{"compound": "ScZr4N4", "space_group": "I4/m", "method": "r2SCAN", "r2SCAN resistivity of a square wire of width 8 nm at 300 K, including any spin-orbit correction [micro-ohm cm]": 38.2, "electron transport relaxation time τtr at 300 K (Drude model, r2SCAN, incl. any SOC correction) [fs]": 8.1, "Ziman resistivity ρe-ph at T = 77 K (r²SCAN plus SOC correction, if any) [micro-ohm cm]": 2.53, "plasma frequency (r2SCAN, with any SOC correction) [eV]": 4.17, "temperature coefficient of the phonon-limited resistivity at 300 K (r2SCAN, with any spin-orbit correction) [% per K]": 0.450, "ratio of worst-direction to best-direction resistivity in r2SCAN, after any SOC correction": 1.58}
{"compound": "Nb2Rh", "space_group": "P42/mnm", "method": "r2SCAN", "bulk modulus [GPa]": 221}
{"compound": "Mo2GaC MAX phase", "space_group": "P63/mmc, no. 194", "method": "r2SCAN", "r2SCAN resistivity of a square wire of width 8 nm at 300 K, including any spin-orbit correction [micro-ohm cm]": 32.4, "electron transport relaxation time τtr at 300 K (Drude model, r2SCAN, incl. any SOC correction) [fs]": 5.6, "Ziman resistivity ρe-ph at T = 77 K (r²SCAN plus SOC correction, if any) [micro-ohm cm]": 4.34, "plasma frequency (r2SCAN, with any SOC correction) [eV]": 5.24, "temperature coefficient of the phonon-limited resistivity at 300 K (r2SCAN, with any spin-orbit correction) [% per K]": 0.392, "ratio of worst-direction to best-direction resistivity in r2SCAN, after any SOC correction": 2.94}
{"compound": "Hf4SiN3", "space_group": "P63/mmc", "method": "r²SCAN, for the best-conducting or the mean polarisation", "remark": "above a zero of ε1 at 1.04 eV that is too damped to count", "Epl of the lowest plasmon mode (best-conducting or average polarization) [eV]": 18.74}
{"compound": "cubic KTO", "measured": "density = 7.022 g/cm³ (cubic perovskite, calculated from crystal structure)", "method": "r2SCAN", "crystallographic density Dx [g/cm3]": 7.01, "decomposition energy ΔEd (compound minus competing phases) [meV/atom]": -86, "cohesive energy [eV per atom]": 6.39}
{"compound": "Ti2Bi (001) surface", "space_group": "I4/mmm, no. 139", "method": "PBEsol", "γ_surf [J/m2]": 0.62}
{"compound": "Sn4S5", "space_group": "I4/m, no. 87", "method": "r²SCAN+rVV10", "formation energy [eV per atom]": -0.42}
{"compound": "CuMnTeO6", "space_group": "Pc, no. 7", "method": "r²SCAN+U", "rigidity modulus [GPa]": 86, "E-modulus [GPa]": 225}
{"compound": "CuV(PO4)2", "space_group": "P-1, no. 2", "method": "r²SCAN+U", "crystallographic density Dx [g/cm3]": 3.81, "decomposition energy ΔEd (compound minus competing phases) [meV/atom]": 10}
{"compound": "MgBe2Te3", "space_group": "Cc", "method": "HSE06", "calculated bandgap [eV]": 2.79}
{"compound": "FePd2Pt5", "space_group": "I4/mmm, no. 139", "method": "r2SCAN", "maximum on-site magnetic moment [μ_B]": 3.57, "magnetization [T]": 0.58, "Fermi-level spin polarization magnitude [%]": 8, "magnetic energy difference ΔE = E_other − EFM (lowest-energy other order) [meV per magnetic atom]": 13}
{"compound": "Ag2HgGeTe2S2", "space_group": "C2, no. 5", "method": "HSE06", "calculated direct band gap [eV]": 1.05, "calculated fundamental gap including spin–orbit effects [eV]": 0.92}
{"compound": "BiMg2FeO6", "space_group": "R3, no. 146", "system": "double counting: following, bands: pbesol, kelvin: 600, wavelength: 633", "method": "PBEsol+DMFT at 600 K with no U on the anions", "paramagnetic-phase gap from DMFT optics [eV]": 0.6, "DMFT reflectance at 633 nm [%]": 16, "DMFT-calculated linear absorption coefficient for 633 nm light [per μm]": 2.1, "photon energy at which an insulator's DMFT absorption coefficient reaches 5 μm⁻¹ [eV]": 2.2, "fraction of incident solar energy absorbed by the 200 nm insulating layer in DMFT [%]": 48}
{"compound": "PdGe2", "space_group": "Pnnm, no. 58", "method": "r2SCAN", "bulk modulus [GPa]": 112}
{"compound": "L12-ordered CoPt3", "method": "r2SCAN", "crystallographic density Dx [g/cm3]": 18.62, "decomposition energy ΔEd (compound minus competing phases) [meV/atom]": 60, "cohesive energy [eV per atom]": 5.49, "total density of states (TDOS) at EF [per eV per atom]": 1.54}
{"compound": "PbMo6S8", "space_group": "R-3", "measured": "volume = 18.63 Å³/atom (diffraction)", "method": "r2SCAN", "mean atomic volume [Å^3/atom]": 19.2}
{"compound": "V2NH", "space_group": "P-3m1, no. 164", "method": "Meep, on r²SCAN", "wire-grid polarization extinction ratio (PER) at 365 nm [dB]": 27.1, "wire grid polariser transmission at 365 nm [%]": 66}
{"compound": "B20 CoSi", "space_group": "P213", "system": "(100) surface, no spin", "method": "r2SCAN", "γ_surf [J/m2]": 2.11}
{"compound": "Tb2RhAl3 (01-12) surface", "space_group": "R-3m, no. 166", "method": "r2SCAN", "γ_surf [J/m2]": 1.46}
{"compound": "Ba2Ru7O18", "space_group": "P-1, no. 2", "method": "r2SCAN", "bulk modulus [GPa]": 134}
{"compound": "molybdenum diselenide", "space_group": "R3m, no. 160", "measured": "MoSe2 (3-layer polytype, R3m): optical gap = 1.4 eV (nanostructure, 2 layers, 4 K, photoluminescence)", "method": "G₀W₀@r²SCAN", "calculated G0W0 quasiparticle gap used in the ionisation rate calculation [eV]": 1.04, "hole energy at the onset of rapid impact ionization from G₀W₀ [eV]": 4.0, "one-shot GW lifetime of electrons 15 eV above the bottom of the conduction band [fs]": 0.53}
{"compound": "Al4GeS7", "space_group": "Pmn21, no. 31", "method": "r²SCAN, of the electrons alone, at long wavelengths", "n_max − n_min": 0.086, "optical index n": 2.154}
{"compound": "Hf2Fe3Al", "space_group": "R-3m", "method": "r²SCAN+DMFT at 600 K with a fixed double counting, paramagnetic, from the conductivity under 0.5 eV", "DMFT plasma frequency from the optical conductivity below 0.5 eV [eV]": 4.21}
{"compound": "Ge5Te6", "space_group": "P-3m1, no. 164", "method": "r²SCAN+rVV10", "rigidity modulus [GPa]": 12, "E-modulus [GPa]": 33}
{"compound": "Y3O4Br", "space_group": "Cmcm, no. 63", "method": "r2SCAN", "mean atomic volume [Å^3/atom]": 17.3}
{"compound": "Cs2PdAs2", "space_group": "Cmcm, no. 63", "method": "Boltzmann equation in r²SCAN", "r2SCAN BTE coherent share of κ_lat at 300 K [%]": 13.36, "r2SCAN anisotropy ratio (max/min) of the lattice thermal conductivity κL at 300 K": 2.15, "smallest principal value of the lattice thermal conductivity tensor at 300 K calculated with the r²SCAN functional [W/(m K)]": 0.39, "r2SCAN average phonon linewidth-to-frequency ratio at 300 K [%]": 3.6, "lattice thermal conductivity (κxx + κyy + κzz)/3 at 300 K (r2SCAN, BTE) [W/(m K)]": 0.59}
{"compound": "Mn5Ga2Si", "space_group": "Cmcm", "system": "(100) surface", "method": "r2SCAN", "WF [eV]": 4.67}
{"compound": "CaGeTe2", "space_group": "P4/mmm, no. 123", "method": "HSE06", "calculated direct band gap [eV]": 1.07, "crystallographic density Dx [g/cm3]": 5.15}
{"compound": "ScNiGe", "space_group": "Pnma, no. 62", "method": "r2SCAN", "blueshift of the highest-frequency Raman-active mode under 1% linear compression [cm^-1]": 15.6}
{"compound": "coesite (silicon dioxide)", "measured": "formation enthalpy = -905 kJ/mol (coesite, 298 K)", "method": "r²SCAN+rVV10", "formation energy [eV per atom]": -3.05}
{"compound": "Ba3CoO5", "space_group": "I4/mcm, no. 140", "method": "r2SCAN", "formation energy [eV per atom]": -2.42}
{"compound": "K2Zn5As4", "space_group": "Cmcm, no. 63", "method": "r²SCAN+rVV10", "bulk modulus [GPa]": 53}